FePd₂Au [R-3m, no. 166]
functional: r2SCAN
atomic volume: 15.1 A^3/atom

VRu₂Ga [P4/mmm, no. 123]
functional: r2SCAN
atomic volume: 13.4 A^3/atom

MnGa₂Al₆ [P-62m, no. 189], -2% uniaxial strain parallel to [0001]
functional: mBEEF
atomic volume: 15.2 A^3/atom

Pb₂SnHgTe₄ [Cmmm, no. 65]
functional: PET-MAD-S 1.6 (machine-learned potential)
atomic volume: 33.0 A^3/atom

Y₂Pd₁₂BiP [I4/mmm, no. 139]
functional: PBEsol
atomic volume: 16.2 A^3/atom

LiTiCoSn [F-43m, no. 216]
functional: HSE06
atomic volume: 13.7 A^3/atom

α-triphosphorus pentanitride [C2/c, no. 15]
functional: HSE06
atomic volume: 12.2 A^3/atom
observed: P3N5 (Imm2): volume = 9.25 Å³/atom (diffraction)

Ag₂HgSnSTe₃ [Cm, no. 8], -1.6% isotropic strain within the (010) plane
functional: OFR2
atomic volume: 29.9 A^3/atom